DFT results

Experiment gives SiC (3C, F-43m) a smallest direct gap of 6.0 eV (298 K). At the GW (G0W0 from PBE) level, moissanite-6H (silicon carbide) shows a calculated minimum vertical band gap of 4.065 eV.
When unstrained InP (sphalerite, F-43m) is measured, the band gap is 1.35 eV (at Γ). At the GW (G0W0 from PBE) level, zinc-blende indium phosphide (F-43m, No. 216) (biaxial ε_∥ = -2%, (001) plane) shows a calculated minimum vertical band gap of 0.939 eV.
At the HSE06@PBE level, Sn4S2TeSe (Pm) (+2.4% biaxial strain in the (001) plane, other dimensions held) (remark: doubtful: the step to a band edge, which was taken from another method's bands, may not hold here) shows a calculated minimum vertical band gap of 1.248 eV.
According to GFN1-xTB (tight binding), SnTi3O8 (P3m1) has a calculated minimum vertical band gap of 3.229 eV.
At the SCAN level, KScSiO4 (P63, No. 173) shows a calculated minimum vertical band gap of 4.814 eV.
In experiments on unstrained Ca3SiO (Imma), the band gap is 0.87 eV (powder, diffuse reflectance). At the GGA-PBEsol level, Ca3SiO (Imma, No. 74) (biaxial ε_∥ = +2%, (001) plane) (remark: doubtful: the gap is so narrow that the bands may be crossed or inverted) shows a calculated minimum vertical band gap of 0.102 eV.
At the GGA-PBEsol level, CaPbSn2O6 (P4/mmm, No. 123) shows a calculated minimum vertical band gap of 2.526 eV.
According to mBJ, PbSi5N8 (R-3m, No. 166) has a calculated minimum vertical band gap of 2.087 eV.
When In0.5Ga0.5P (alloy, F-43m) at ambient pressure is measured, the band gap is 1.98 eV. At the HSE06@PBE level, ordered In0.5Ga0.5P (Cm, No. 8) (P = 1 GPa) shows a calculated minimum vertical band gap of 1.972 eV.
At the GGA-PBE level, Zn4WO7 (F-43m, No. 216) (biaxial ε_∥ = -2%, (111) plane) shows a calculated minimum vertical band gap of 2.825 eV.
Experiment gives AlN (F-43m) a smallest direct gap of 5.93 eV (film, spectroscopic ellipsometry). According to WC, AlN (aluminum nitride) (F-43m, No. 216) has a calculated minimum vertical band gap of 4.083 eV.
According to GGA-PBE, SiC3 (R3m, No. 160) (biaxial ε_∥ = -0.75%, (0001) plane) has a calculated minimum vertical band gap of 2.986 eV.